DFT results

SnZn3Se2Te2 (R3m); HSE06 hybrid DFT; theoretical band gap: 1.05 eV
SrS2 (I4/mcm); r2SCAN meta-GGA; lowest optical phonon at the zone centre (negative if imaginary): 86.43 cm⁻¹; mean lattice thermal conductivity at 300 K: 4.837 W/(m K); lattice thermal conductivity across the c axis at 300 K: 4.990 W/(m K); lattice thermal conductivity along the c axis at 300 K: 4.531 W/(m K); mean lattice thermal conductivity at 300 K with a single isotope of each element: 4.869 W/(m K)
Sc2RuNi (Fm-3m); vdW-DF-C09; formation energy: -0.60 eV per atom
MgTe (F-43m), -3.6% uniaxial strain along [001]; DFT-LDA; volume: 32.0 Å³ per atom [measured: unstrained MgTe (P63mc): volume 33.00 Å³/atom (diffraction)]
K3AuSe2 (R-3c); MACE-MPA-0 (machine-learned potential); volume: 36.0 Å³ per atom [measured: volume 34.49 Å³/atom (diffraction)]
beta-ZrNBr; CHGNet 0.3.0+D3(BJ) (machine-learned potential); volume: 18.8 Å³ per atom [measured: ZrNBr (Pmmn): volume 21.37 Å³/atom (diffraction)]
KBC (P63/mmc); PET-MAD-S 1.6 (machine-learned potential); elastic constant C44: 55.29 GPa; Poisson's ratio (Hill average): 0.152; longitudinal speed of sound in a polycrystal: 9.537 km/s; transverse speed of sound in a polycrystal: 6.109 km/s; elastic Debye temperature: 887.7 K
wolframite-type NiMoO4 (P2/c), +2% biaxial strain in the (010) plane; MACE-MPA-0 (machine-learned potential) (remark: not the ground state); lowest optical phonon at the zone centre (negative if imaginary): 73.73 cm⁻¹
Sn2PbSi (P3m1); HSE06 hybrid DFT; volume: 32.3 Å³ per atom
Cs2Au2HfSe3S (P1); r2SCAN meta-GGA; formation energy: -1.10 eV per atom
SrMgO2 (P3_121); rigid-ion Morse (force field); volume: 15.8 Å³ per atom
TaFe2In (Fm-3m); MACE-MPA-0 (machine-learned potential); shear modulus (Hill average): 74.03 GPa; Young's modulus (Hill average): 195.0 GPa; elastic constant C11: 244.0 GPa; elastic constant C12: 143.9 GPa; elastic constant C44: 96.27 GPa; Poisson's ratio (Hill average): 0.317
ordered MgS0.5Te0.5 (I-42d), at 1 GPa; DFT (PBEsol); theoretical smallest direct gap: 2.478 eV
ordered GaP0.6Sb0.4 (I-4m2); PET-OMat-S (machine-learned potential); elastic constant C44: 45.37 GPa; Poisson's ratio (Hill average): 0.247; Vickers hardness (empirical estimate): 5.447 GPa; longitudinal speed of sound in a polycrystal: 4.786 km/s; transverse speed of sound in a polycrystal: 2.774 km/s; elastic Debye temperature: 316.6 K
Rb4AuBr2Cl (P2/m); PET-OMAD-S (machine-learned potential); shear modulus (Hill average): 6.97 GPa; Young's modulus (Hill average): 17.90 GPa; Poisson's ratio (Hill average): 0.284; longitudinal speed of sound in a polycrystal: 2.433 km/s; transverse speed of sound in a polycrystal: 1.336 km/s; elastic Debye temperature: 130.7 K
Zr3Sc3Ru2Pd4 (I4/mmm); r2SCAN meta-GGA; formation energy: -0.78 eV per atom
Sc2CuAg (P4/mmm); DFT-LDA (remark: doubtful: it includes the strain energy of another functional's geometry); formation energy: -0.28 eV per atom
KAgPCl6 (C2); DFT (PBEsol); lowest optical phonon at the zone centre (negative if imaginary): 12.66 cm⁻¹
TiNbNi2Zn2 (P-3m1); r2SCAN+rVV10; volume: 13.2 Å³ per atom
BaLa2SnO6 (R3), +1.5% uniaxial strain along [0001]; r2SCAN+SOC; volume: 17.0 Å³ per atom
Ba2CdSb2 (Cmc2_1); HSE06 hybrid DFT; formation energy: -1.04 eV per atom
Na3AlAs2 (Ibam); DFT (PBEsol); theoretical band gap: 0.90 eV
rocksalt BaO; DFT (PBEsol); bulk modulus: 78 GPa [measured: bulk modulus 72 GPa (powder)]
Re5Ga (Cmmm); r2SCAN meta-GGA; density of states within about 0.2 eV of the Fermi level: 0.891 states/eV per atom
Al6N5P (P31m), -1.2% biaxial strain in the (0001) plane; DFT (PBEsol); volume: 11.5 Å³ per atom
Zr3Ti3Ge2Si (P-62m); r2SCAN meta-GGA; resistivity from phonons at 300 K (in the basal plane): 80.25 μΩ cm; resistivity from phonons at 300 K (along c): 25.45 μΩ cm; electron-phonon coupling constant λ: 0.252; electrons' mean free path at 300 K: 5.736 nm
MgHfF6 (R-3); DFT (PBEsol); mean electron effective mass: 0.61 electron masses
Ta3Ni (Pm-3n); HSE06 hybrid DFT; density of states within about 0.2 eV of the Fermi level: 0.677 states/eV per atom
Mg2SiO4 (I-42d), at 3 GPa; HSE06 hybrid DFT; theoretical smallest direct gap: 6.930 eV [measured: Mg2SiO4 (forsterite, Pnma) at ambient pressure: band gap 8.8 eV]
WRu2Ir (P4/mmm); r2SCAN meta-GGA; formation energy: -0.18 eV per atom
CaY2SnO6 (R3), +1.5% biaxial strain in the (10-10) plane; DFT (PBEsol); volume: 14.0 Å³ per atom
HfZrSnS6 (Cm); HSEsol+SOC (remark: doubtful: it includes the strain energy of another functional's geometry); energy of mixing from Hf2SnS6 and Zr2SnS6 in the C2/m structure: 0.198 meV/atom